{"compound": "Ce₃S₄", "space_group": "I-43d, cubic", "method": "DFT-r2SCAN", "net spin moment [μ_B/atom]": 0.57}
{"compound": "Fe₅SiB₂", "space_group": "I4/mcm, tetragonal", "method": "revTPSS", "net spin moment [μ_B/atom]": 1.12, "experimental value": "saturation moment per atom = 1.133 μB (tetragonal Cr5B3 type, ceramic, 5 K, SQUID magnetometry)"}
{"compound": "PrSeF", "space_group": "P4/nmm, tetragonal", "method": "r²SCAN+rVV10", "remark": "4f moments left out", "net spin moment [μ_B/atom]": 0.00}
{"compound": "BaAg3Si", "space_group": "P4/nmm", "method": "DFT-r2SCAN", "net spin moment [μ_B/atom]": 0.00}
{"compound": "Ag₃Pt₇", "space_group": "Amm2, orthorhombic", "method": "MS2", "net spin moment [μ_B/atom]": 0.00}
{"compound": "GaCd₂CuS₄", "space_group": "I-42m, tetragonal", "method": "DFT-HSE06", "net spin moment [μ_B/atom]": 0.00}
{"compound": "Co₈MnHf₃", "space_group": "R3m, rhombohedral", "method": "DFT-r2SCAN", "net spin moment [μ_B/atom]": 1.12}
{"compound": "TcBi₁₇Y₆O₃₆", "space_group": "P1, triclinic", "method": "DFT-r2SCAN", "remark": "the magnetic order is undecided", "net spin moment [μ_B/atom]": 0.07}